Computed values

## tetragonal Zn9Ni2Au in P4/mmm, no. 123
r2SCAN-L results
mean atomic volume: 13.6 Å^3/atom

## monoclinic In3AlP2Sb2 in Cm, no. 8
PBEsol results
mean atomic volume: 28.3 Å^3/atom

## tetragonal manganese mononitride (MnN) in I4/mmm, no. 139
PET-OMat-S (machine-learned potential) results
mean atomic volume: 8.4 Å^3/atom

## orthorhombic RhSn2 in Cmce, no. 64, -1% isotropic strain within the (010) plane
MACE-MPA-0 (machine-learned potential) results
mean atomic volume: 20.5 Å^3/atom
expt.: unstrained RhSn2 (I4/mcm): volume = 19.25 Å³/atom (diffraction)

## tetragonal Co3Mo2Al in P4/mmm, no. 123
HSE06 results
mean atomic volume: 12.0 Å^3/atom

## rhodochrosite (manganese carbonate) in R-3c, no. 167, uniaxially strained by -1% along [0001]
r2SCAN results
mean atomic volume: 10.2 Å^3/atom
expt.: unstrained MnCO3 (R-3c): volume = 10.28 Å³/atom (diffraction)

## orthorhombic IrCuAl2 in Cmme, no. 67, uniaxially strained by -0.8% along [010]
PBEsol results
mean atomic volume: 13.2 Å^3/atom

## rhombohedral Mg4Hg3S6Se in R3m, no. 160
PET-OMat-S (machine-learned potential) results
mean atomic volume: 25.3 Å^3/atom

## cubic TiMoMn4 in F-43m, no. 216, -0.8% isotropic strain within the (001) plane
MACE-MPA-0 (machine-learned potential) results
mean atomic volume: 12.6 Å^3/atom

## monoclinic ZrTiS3Se in Cm, no. 8
rev-vdW-DF2 results
mean atomic volume: 21.4 Å^3/atom

## hexagonal magnesium sulfide (MgS) in P63mc, no. 186, initially P63mc
PET-OMAD-S (machine-learned potential) results
mean atomic volume: 22.5 Å^3/atom
expt.: MgS (Fm-3m): volume = 17.61 Å³/atom (diffraction)

## tetragonal YFe2Ge2 in I4/mmm, no. 139
r2SCAN results
mean atomic volume: 16.7 Å^3/atom

## orthorhombic TiAlS3 in Pnma, no. 62
r2SCAN results
mean atomic volume: 17.1 Å^3/atom

## monoclinic C14H24Si2 in C2/m, no. 12, pressure: 1 GPa
HSE06+D3 results
mean atomic volume: 9.0 Å^3/atom
expt.: C14H24Si2 (C2/m) at ambient pressure: volume = 10.27 Å³/atom (173 K, diffraction)

## hexagonal NbCuCo in P63/mmc, no. 194
PBEsol results
mean atomic volume: 13.0 Å^3/atom

## orthorhombic xenon (Xe) in Fmmm, no. 69
HSE06+D3 results
mean atomic volume: 78.6 Å^3/atom

## MgIn2N in P63/mmc
PBEsol results
mean atomic volume: 18.1 Å^3/atom

## rhombohedral InGeP in R3m, no. 160
PBEsol results
mean atomic volume: 22.0 Å^3/atom

## orthorhombic CdHg4Se3STe in C2221, no. 20, +2% isotropic strain within the (010) plane
Stillinger-Weber (force field) results
mean atomic volume: 28.9 Å^3/atom

## tetragonal Ga4NPAs2 in P-4m2, no. 115
LDA results
mean atomic volume: 18.6 Å^3/atom

## tetragonal SrNiO2 in P4/mmm, no. 123
PET-OMat-S (machine-learned potential) results
mean atomic volume: 13.6 Å^3/atom
expt.: SrNiO2 (Cmcm): volume = 14.34 Å³/atom (diffraction)

## cubic Cs2PbHgCl6 in Fm-3m, no. 225, uniaxially strained by -1.2% along [111]
PET-MAD-S 1.6+D3(BJ) (machine-learned potential) results
mean atomic volume: 32.4 Å^3/atom

## hexagonal lanthanum oxide in P-3m1, no. 164, +1% isotropic strain within the (11-20) plane
LDA results
mean atomic volume: 16.0 Å^3/atom
expt.: unstrained La2O3 (Ia-3): volume = 18.62 Å³/atom (diffraction)

## Sc2Rh4TlAl in P4/mmm
PBEsol results
mean atomic volume: 15.5 Å^3/atom